DFT results

V2S5 in Pmmn; HSE06+D3(BJ); mean electron effective mass 1.13 electron masses
HgZn2Te3 in Cc; r2SCAN meta-GGA; volume 31 Å³ per atom
Zr2WMoS8 in Pmm2; r2SCAN+D3(BJ); lattice constant a 3.329 Å; lattice constant b 12.22 Å; lattice constant c 5.898 Å; density 4.973 g/cm³; mean distance to the nearest neighbour 2.446 Å
SnSi7C3Ge5 in R3m, shear strain of +2.25% between the [1-100] and [11-20] directions; DFT-LDA; density of states within about 0.4 eV of the Fermi level 0.108 states/eV per atom
LaMnNP in P4/nmm; DFT (PBEsol); net magnetic moment 0.4 μB per atom
AgKO2 in Cmcm; r2SCAN meta-GGA; hole mass (harmonic mean over directions) 2.667 m_e
yttrium tantalate in Cmc2_1, ε_[001] = -3%, uniaxial; HSE06 hybrid DFT; calculated smallest direct gap 5.298 eV [measured: unstrained YTaO4 (C2/c): optical gap = 5.0 eV (single crystal, absorption edge from Tauc plots of polarized transmittance)]
plutonium trifluoride in P6_3/mmc; DFT (PBEsol); volume 13 Å³ per atom
Ga2Sr4C in I4_1/amd; SevenNet-l3i5 (machine-learned potential); bulk modulus 33 GPa
V3PO7 in R3m, collinear up-up-down state; PBE0 (remark: doubtful); calculated band gap 3.7 eV
AlFe3Mg2 in R-3m; PBEsol+SOC; net magnetic moment 0.9 μB per atom
InNbO4 in P2/c, -1.6% uniaxial strain along [100]; MACE-MPA-0 (machine-learned potential); energy relative to the unstrained cell 1.321 meV/atom; uniaxial stress, positive in tension -2.062 GPa
C10H14O4Pt in P-1, at 4 GPa; HSE06+D3; longest distance from Pt to its first shell of neighbours 1.975 Å; change in volume -16.61 %
PbCs2Te2 in Ibam; r2SCAN meta-GGA; formation energy -1.0 eV per atom
LuYAsSb in R3m, on the lattice of LaYAsSb; DFT (PBEsol); elastic constant C33 87.68 GPa; elastic constant C44 40.95 GPa; Poisson's ratio (Hill average) 0.184; longitudinal speed of sound in a polycrystal 3.700 km/s; transverse speed of sound in a polycrystal 2.302 km/s; elastic Debye temperature 247.5 K
SbTeO in I4/mmm; HSE06 hybrid DFT; calculated band gap 0.0 eV